DFT results

[GAM] AlZnNi4(100) (space group C2/m, #12), 7.6-Å-thick slab: electronic DOS in a window of about ±0.2 eV centered on the Fermi energy = 1.105 states/eV per atom
[r²SCAN+SOC] Ga5YLa4(110) (space group P4/mmm, #123), 7.8-Å-thick slab: surface formation energy = 1.00 J/m^2
[DFT-PBEsol] Pd7Ge (space group Fm-3m, #225): electronic DOS in a window of about ±0.4 eV centered on the Fermi energy = 1.115 states/eV per atom
[DFT (r2SCAN)] AlAu3Pd3Ni (space group C2/c, #15): heat of formation = -0.29 eV atom⁻¹
[DFT-PBEsol] AlIn5As3Sb3 (space group Amm2, #38): a = 17.38 Å, cell parameter along the b axis = 5.723 Å, c lattice constant = 5.897 Å
[r²SCAN+rVV10] CsPo(11-20) (space group P6_3/mmc, #194), 6.2-Å-thick slab: calculated band gap = 0.00 eV
[SevenNet-l3i5 (machine-learned potential)] Ga5InP4As2 (space group Cm, #8), Cd replacing Ga (site 4 of 5), 1/15 substitution: substitutional energy = 0.82 eV
[DFT (LDA)] Na2CN2(010) (space group C2/m, #12), 19.8-Å-thick slab: ionization energy = 4.58 eV
[r²SCAN+rVV10] orthorhombic CuGeO3 (space group Pmma, #51), Sb replacing Ge, x_Sb = 25% (remark: not the ground state): calculated width of the largest electronic gap close to EF = 0.258 eV, calculated HOMO-LUMO gap = 0.000 eV; vs expt.: undoped CuGeO3 (Pmma): optical gap = 3.5 eV (roughly, at an unstated temperature, from the absorption edge)
[hybrid DFT (HSE06)] Hf2YN3 (space group C2/m, #12), B replacing N (site 1 of 2), 1/15 substitution: electronic DOS in a window of about ±0.4 eV centered on the Fermi energy = 0.183 states/eV per atom
[r²SCAN+D3(BJ)] ordered In0.5Ga0.5Te0.25Se0.5S0.25 (space group Pm, #6): heat of formation = -0.60 eV atom⁻¹
[DFT-PBEsol] Sc8C3Se4O (space group R-3m, #166), neutral Sc monovacancy (next to 3 C), relative to the pure elements, supercell of 32 atoms: defect formation energy = 5.29 eV